- C40 chromium disilicide (P6222): r²SCAN0 mean atomic volume 11 Å³/atom [measured: volume = 12.02 Å³/atom (diffraction)]
- Rb2CuCl4 (Cmce): B3LYP ΔEf -1.6 eV atom⁻¹
- C15 NbCr2 (Fd-3m): RPBE total magnetic moment per atom 0.0 Bohr magnetons per atom
- vanadium aluminum carbide MAX phase (P63/mmc): BEEF-vdW speed of sound for longitudinal waves 8.47 km/s, transverse sound velocity 5.21 km/s, Debye temperature TD 746 K [measured: longitudinal speed of sound = 7.989 km/s (polycrystal, ultrasonic speeds of sound), transverse speed of sound = 4.91 km/s (by ultrasonic pulse echo, on a polycrystal), Debye temperature = 696 K (211 MAX phase, from elastic constants)]
- half-Heusler zirconium nickel tin: BLYP single-crystal elastic constant C33 201 GPa, single-crystal elastic constant C44 59.6 GPa, single-crystal elastic constant C66 59.6 GPa
- altaite (lead telluride): r²SCANh (remark: negative for an imaginary frequency, though too near zero to be told from a real one; without LO-TO splitting) highest phonon wavenumber at q = 0 (without LO–TO splitting) -15 cm^-1 [measured: highest zone-centre phonon = 31.46 cm⁻¹ (rocksalt, 296 K, inelastic neutron scattering)]
- NaCl-type ytterbium monosulfide: vdW-DF3-opt2 single-crystal elastic constant C33 189 GPa, single-crystal elastic constant C44 39.3 GPa, single-crystal elastic constant C66 39.3 GPa
- Heusler Ni2ZrAl: MS2 site-resolved spin magnetic moment of Ni 0.42 Bohr magnetons
- Rb2Zn3(SeO3)4 (P21/c): rVV10 mean atomic volume 18 Å³/atom [measured: volume = 17.32 Å³/atom (293 K, diffraction)]
- lanthanum tetraboride (LaB4) (P4/mbm): MS2 unit cell dimension a 7.265 Å, lattice parameter c 4.163 Å [measured: a = 7.323, c = 4.181 Å (tetragonal)]
- KClO4 (Pnma): revPBE mean atomic volume 18 Å³/atom [measured: volume = 14.80 Å³/atom (120 K, diffraction)]
- iron pyroborate (Fe2B2O5) (P-1): PBEsol site-resolved spin magnetic moment of Fe 3.34 Bohr magnetons
- LiSn2As2 (R-3m): vdW-DF3-opt2 ΔEf -0.3 eV atom⁻¹
- zircon-type scandium phosphate (I41/amd): LAK ΔEf -3.2 eV atom⁻¹
- marcasite iron ditelluride (Pnnm): PBE mean atomic volume 21 Å³/atom [measured: volume = 21.44 Å³/atom (diffraction)]
- calcium hexaboride (CaB6) (Pm-3m): r²SCAN orientation-averaged shear modulus G 92.4 GPa, Poisson's ratio (polycrystalline average) 0.251, single-crystal elastic constant C11 453 GPa, single-crystal elastic constant C12 5.7 GPa, single-crystal elastic constant C13 5.7 GPa, single-crystal elastic constant C33 453 GPa
- cotunnite-type strontium hydride: r²SCANh calculated VBM–CBM gap 4.3 eV
- NbRh3 (Pm-3m): HSE06 ΔEf -0.7 eV atom⁻¹
- Cs2In2(Te4O10)(TeO3)2 (P-1), on the r2SCAN structure: B3LYP calculated smallest direct band-gap energy Eg,dir 4.81 eV
- silver orthoperiodate (Ag5IO6) (R-3c): rev-vdW-DF2 unit cell dimension a 5.905 Å, lattice parameter c 32.838 Å [measured: a = 5.937, c = 32.147 Å (diffraction)]
- tetragonal thallium indium diselenide, on the r2SCAN+rVV10 structure: LC-ωPBE calculated VBM–CBM gap 5.0 eV [measured: band gap = 1.22 eV (single crystal, 300 K, indirect)]
- matlockite-type barium fluorochloride (P4/nmm): B3LYP unit cell dimension a 4.463 Å, lattice parameter c 7.369 Å [measured: a = 4.394 Å]
- B2 TiCo: r²SCAN0 site-resolved spin magnetic moment of Ti 0.56 Bohr magnetons, site-resolved spin magnetic moment of Co 1.91 Bohr magnetons
- cubic aluminum nitride (F-43m): rVV10 ΔEf -1.5 eV atom⁻¹ [measured: AlN (hexagonal, P63mc): formation enthalpy = -318 kJ/mol (298.15 K)]